Computed values

- CsClF2 (R-3m): PBEsol elastic constant C<sub>11</sub> 20.68 GPa, elastic constant C<sub>12</sub> 13.20 GPa, elastic constant C<sub>13</sub> 10.49 GPa, elastic constant C<sub>33</sub> 12.52 GPa, elastic constant C<sub>44</sub> -1.40 GPa
- Mo (Fm-3m): PBEsol average DOS within approximately ±0.2 eV of the Fermi level 1.264 states/eV per atom, average Fermi velocity 5.586 10⁵ m/s, structural energy difference ΔE relative to the bcc phase 429.8 meV per atom
- L12 Pd<sub>3</sub>Ti: SCAN average DOS within approximately ±0.2 eV of the Fermi level 0.410 states/eV per atom, average Fermi velocity 2.501 10⁵ m/s
- Cd<sub>3</sub>Mg<sub>2</sub>Se<sub>4</sub>Te (Imm2): r2SCAN formation enthalpy -1.0 eV atom⁻¹
- Ga<sub>3</sub>InN<sub>2</sub>As<sub>2</sub> (R3m), at 8 GPa: HSE06 calculated electronic band gap 0.0 eV
- Hf<sub>3</sub>O (R32): TASK average DOS within approximately ±0.4 eV of the Fermi level 0.378 states/eV per atom
- CuPdPtRu (F-43m), on the lattice of FePtPdCu: HSE06 average DOS within approximately ±0.2 eV of the Fermi level 0.486 states/eV per atom, spin polarisation of the electronic states near the Fermi level -48.04 %, largest local magnetic moment (spin contribution) 2.506 μB
- cubic In<sub>2</sub>Ge<sub>2</sub>O<sub>7</sub>: SevenNet-0 (machine-learned potential) V/N 11 Å³ per atom; vs expt.: In2Ge2O7 (C2/m): volume = 12.54 Å³/atom (diffraction)
- C10H6N4O4 (Fmmm), at 1 GPa: r2SCAN+D3(BJ) a 5.728 Å, b-axis lattice constant 8.797 Å, lattice parameter c 17.11 Å, ρ 1.896 g/cc, average nearest-neighbor distance 1.179 Å, shortest N–X distance (X in the first shell) 1.054 Å; vs expt.: C10H6N4O4 (Fmmm): a = 6.117, b = 8.97, c = 17.25 Å (293 K, diffraction, on the paper's own axes)
- InNbHfC (P-3m1): HSE06 calculated electronic band gap 0.0 eV
- MoW<sub>2</sub> (Cmcm), +2.4% biaxial strain in the (001) plane: r2SCAN (remark: doubtful) elastic strain energy 27.49 meV per atom
- Hg<sub>4</sub>Au (I4/mmm): vdW-DF-C09 average DOS within approximately ±0.2 eV of the Fermi level 0.369 states/eV per atom
- MoTi<sub>4</sub>Si<sub>3</sub> (Cmmm), at 6 GPa: rMS-RPBEl average DOS within approximately ±0.2 eV of the Fermi level 0.815 states/eV per atom
- CuIr<sub>2</sub>Ti<sub>3</sub> (P-3m1): r2SCAN V/N 15 Å³ per atom
- TaHfSTe<sub>3</sub> (P3m1): MS-PBEl average DOS within approximately ±0.2 eV of the Fermi level 0.610 states/eV per atom
- AuCu3-type Pb<sub>3</sub>U: PBEsol (remark: not the ground state) elastic constant C<sub>12</sub> 63.00 GPa, elastic constant C<sub>44</sub> 31.17 GPa, largest local magnetic moment (spin contribution) 2.336 μB, isotropic Poisson ratio (VRH) 0.411; vs expt.: ordered moment = 1.7 μB (polycrystal, for U, 4.2 K, powder neutron diffraction)
- 1T-VTe<sub>2</sub> (P-3m1), +1% uniaxial strain along [0001], other dimensions held: LDA magnetic moment per atom 0.2 μB per atom
- PbCd<sub>3</sub>Se<sub>2</sub>Te<sub>2</sub> (Fmm2): HISS calculated electronic band gap 2.0 eV
- Al<sub>8</sub>Cu<sub>4</sub>Lu (I4/mmm): PBEsol ρ 5.596 g/cc, average nearest-neighbor distance 2.605 Å, a 8.702 Å, lattice parameter c 5.055 Å, mean bond length between the Lu site and its 20 nearest neighbours 3.196 Å
- K<sub>4</sub>Na<sub>2</sub>SbBi (P-6m2), -3.6% uniaxial strain along [1-100], other dimensions held: GW (G₀W₀@HSE06) calculated minimum direct energy gap 0.908 eV
- Ta3N5 (Cmcm), +3% uniaxial strain along [001]: HSE12s calculated minimum direct energy gap 2.522 eV
- GdCuOSe (P4/nmm): PBEsol bulk elastic modulus 90 GPa
- Ga<sub>2</sub>Se<sub>2</sub>Te (I4<sub>1</sub>md), -0.75% biaxial strain in the (001) plane: LDA directionally averaged hole effective mass (harmonic mean) 0.336 m_0, elastic strain energy 0.661 meV per atom, average in-plane normal stress (+ tensile, − compressive) -0.526 GPa
- Ti3Ru4Ni2Al3 (P-3m1), P-3m1 order with 67% unlike pairs: HSE06 (remark: doubtful: it includes the strain energy of another functional's geometry) formation enthalpy -0.9 eV atom⁻¹
- CdGePSb (Pc), P1 order with 50% unlike pairs: PBEsol formation enthalpy 0.0 eV atom⁻¹
- TaAg3 (I4/mmm), on the lattice of TaPd3: r2SCAN elastic constant C<sub>13</sub> 229.8 GPa, elastic constant C<sub>33</sub> 287.0 GPa, elastic constant C<sub>44</sub> 98.17 GPa, isotropic Poisson ratio (VRH) 0.414
- Cr3C2 (Pnma), at 3 GPa: OFR2 average DOS within approximately ±0.4 eV of the Fermi level 0.684 states/eV per atom
- WSeTe (P-1), P-1 order: MACE-MPA-0 (machine-learned potential) (remark: doubtful: it includes the strain energy of another functional's geometry) formation enthalpy -0.3 eV atom⁻¹
- Hf<sub>2</sub>SrBaO<sub>6</sub> (Fm-3m): HSE06 (remark: doubtful) directionally averaged hole effective mass (harmonic mean) 1.220 m_0
- YRu2Hg3 (P6/mmm): PBEsol (remark: without LO-TO splitting) highest optical phonon frequency at Γ 225 cm^-1
- Ag<sub>3</sub>RhSr<sub>4</sub> (R-3m), on the lattice of Ca4RhAg3: HSE06 bulk elastic modulus 63 GPa
- orthorhombic FeSi<sub>2</sub>, -1.5% biaxial strain in the (100) plane: PBEsol elastic strain energy 8.489 meV per atom, average in-plane normal stress (+ tensile, − compressive) -7.641 GPa